{"formula": "NbRuSi", "sg": "F-43m, no. 216", "xc": "PBEsol", "mass per unit volume [g/cm^3]": 7.347, "mean NN distance [Å]": 2.535, "lattice parameter a [Å]": 5.855, "mean bond length between the Nb site and its 4 nearest neighbours [Å]": 2.535}
{"formula": "Sc5Al2N7", "sg": "R-3m", "xc": "PBE", "mass per unit volume [g/cm^3]": 4.191, "mean NN distance [Å]": 2.193, "lattice parameter a [Å]": 3.114, "unit-cell parameter c [Å]": 53.34, "mean bond length between the Al site and its 6 nearest neighbours [Å]": 2.132}
{"formula": "Al7PAs6", "sg": "R3", "xc": "PET-MAD-S 1.6 (machine-learned potential)", "elastic constant C44 [GPa]": 36.11, "VRH Poisson's ratio": 0.255, "empirical Vickers hardness estimate [GPa]": 6.155, "polycrystalline longitudinal sound velocity [km s⁻¹]": 5.934, "transverse wave speed cT in a polycrystalline solid [km s⁻¹]": 3.404, "elastic Debye temperature θD [K]": 398.3}
{"formula": "W6MoN7", "sg": "P-6m2, no. 187", "case": "biaxial ε∥ = +2%, (11-20) plane", "xc": "PBEsol", "remark": "doubtful", "strain energy [meV per atom]": 19.35}
{"formula": "TaNiGa2", "sg": "I4/mmm, no. 139", "xc": "rev-vdW-DF2", "mean atomic volume [A^3/atom]": 14.7}
{"formula": "InScAlN3", "sg": "P3m1, no. 156", "xc": "r2SCAN", "harmonic mean of the directional hole effective masses [m0]": 0.632}
{"formula": "CoSe", "sg": "Cmcm", "case": "+1% biaxial strain in the (001) plane", "xc": "MACE-MPA-0 (machine-learned potential)", "mean atomic volume [A^3/atom]": 15.2, "observed": "unstrained CoSe (P63/mmc): volume = 15.12 Å³/atom (diffraction)"}
{"formula": "L12 PtCu3", "case": "at 2.5 gigapascals", "xc": "revPBE", "mean atomic volume [A^3/atom]": 13.0}
{"formula": "Mn4N", "sg": "P-43m, no. 215", "xc": "PET-OMat-S (machine-learned potential)", "wavenumber of the lowest-lying optical phonon at the Brillouin zone centre (negative if imaginary) [cm-1]": 120.6}
{"formula": "Ag2CuGe", "sg": "P3m1, no. 156", "case": "at 5 gigapascals", "xc": "LDA", "remark": "doubtful: the k-mesh, or the interpolation on it, may be too coarse", "electronic density of states near the Fermi level (within about 0.2 eV) [states/eV per atom]": 0.329, "mean Fermi speed [10⁵ m/s]": 9.039}
{"formula": "La2MoN2O2", "sg": "P-6m2, no. 187", "case": "at 2.5 gigapascals", "xc": "PBE", "lattice parameter a [Å]": 3.503, "unit-cell parameter c [Å]": 9.951, "mass per unit volume [g/cm^3]": 6.813, "mean NN distance [Å]": 2.225}
{"formula": "PdTaNbSe6", "case": "sheet, on the lattice of PdTaNbS6", "xc": "rVV10", "WF [eV]": 4.99}
{"formula": "AgSn3", "sg": "Pm-3m, no. 221", "xc": "PET-MAD-S 1.6 (machine-learned potential)", "Hill shear modulus [GPa]": 8.23, "E_Hill [GPa]": 23.49, "elastic constant C11 [GPa]": 58.29, "elastic constant C12 [GPa]": 50.51, "elastic constant C44 [GPa]": 13.52, "VRH Poisson's ratio": 0.426}
{"formula": "BaCuRuAs2", "sg": "I-4m2, no. 119", "xc": "SevenNet-l3i5 (machine-learned potential)", "formation energy from the elements [eV per atom]": -0.59}
{"formula": "CrMoN2", "sg": "P3m1", "xc": "PET-OMat-S (machine-learned potential)", "remark": "without LO-TO splitting", "top zone-centre optical mode [cm-1]": 678}
{"formula": "ordered Zr0.5Hf0.5Se2", "sg": "Cmmm, no. 65", "xc": "PBE", "calculated band gap Eg [eV]": 0.00}
{"formula": "Al3B4N7", "sg": "Cm, no. 8", "case": "at 2 gigapascals", "xc": "LAK", "harmonic mean of the directional hole effective masses [m0]": 1.248}
{"formula": "MoReSe3S", "case": "sheet, -1.2% uniaxial strain along a shortest lattice vector", "xc": "PBEsol", "lattice parameter a [Å]": 6.245, "b lattice parameter [Å]": 11.18, "mean NN distance [Å]": 2.455, "thickness between the outermost atoms [Å]": 3.619, "shortest bond length from Se to its first coordination sphere [Å]": 2.493, "longest Se–neighbour distance in the first coordination sphere [Å]": 2.578}
{"formula": "Ba10InAl10Bi", "sg": "Pmm2, no. 25", "case": "biaxial ε∥ = +1.6%, (001) plane", "xc": "SevenNet-l3i5 (machine-learned potential)", "mean atomic volume [A^3/atom]": 33.6}
{"formula": "KNaHI", "sg": "P4mm", "xc": "r2SCAN", "B0 [GPa]": 13}
{"formula": "HfZr2N3", "sg": "Immm", "xc": "PBEsol", "formation energy from the elements [eV per atom]": -1.98}
{"formula": "Mn3NiN", "sg": "P-4m2, no. 115", "xc": "PBEsol", "calculated band gap Eg [eV]": 0.00}
{"formula": "LaOI", "sg": "P4/nmm, no. 129", "xc": "PBE+D3(BJ)", "static dielectric constant κ": 13.1}
{"formula": "Ca2OF2", "sg": "Cmmm, no. 65", "case": "at 1.5 gigapascals", "xc": "LDA", "electron effective mass [m0]": 0.62}